Simulation summary

[DFT (PBEsol)] AuLaSn (P6_3mc): unit cell dimension a = 4.752 Å, unit-cell parameter c = 7.746 Å, mass per unit volume = 9.967 g/cm³, average nearest-neighbour interatomic distance = 2.921 Å, smallest interatomic separation = 2.819 Å [measured: a = 4.738, c = 7.863 Å (LiGaGe-type hexagonal, single crystal, 296 K, single-crystal XRD)]
[r2SCAN meta-GGA] Sr2Nb2O7 (C2/m), (110) surface, 16.9 Å film: surface formation energy = 0.61 J m-2
[optB86b-vdW] Ni2Si2Zr (I4/mmm), Ge(Ni), 1-in-10 replacement (remark: doubtful: it includes the strain energy of another functional's geometry): substitutional energy = 2.07 eV
[TPSS] A15 Cr3Rh (Pm-3n), Fe substituting for Rh, 1 in 8 (remark: doubtful): density of electronic states g(E) within roughly 0.4 eV on either side of the Fermi level = 1.064 states/eV per atom, spin polarization ratio near the Fermi energy = 1.11 %, total spin magnetic moment of the cell = 1.175 Bohr magnetons, max. atomic spin moment m_s = 2.559 Bohr magnetons
[PET-OMAD-S (machine-learned potential)] Al2As4Ga3Sb (Cm), (010) facet, thickness t = 6.1 Å: surface formation energy = 0.67 J m-2
[r2SCAN meta-GGA] Cu3O6Sr2Y (P4/mmm), (101) facet, thickness t = 3.6 Å: density of electronic states g(E) within roughly 0.2 eV on either side of the Fermi level = 1.243 states/eV per atom
[HSE06 hybrid DFT] Co2Ge3Hf4Ni2Si5 (Cm): average volume per atom = 14.4 Å³/atom
[EAM (force field)] PdPt3Ti4 (Fmm2): speed of sound (shear waves, polycrystal) = 1.783 km/s, θ_D^el = 236.9 K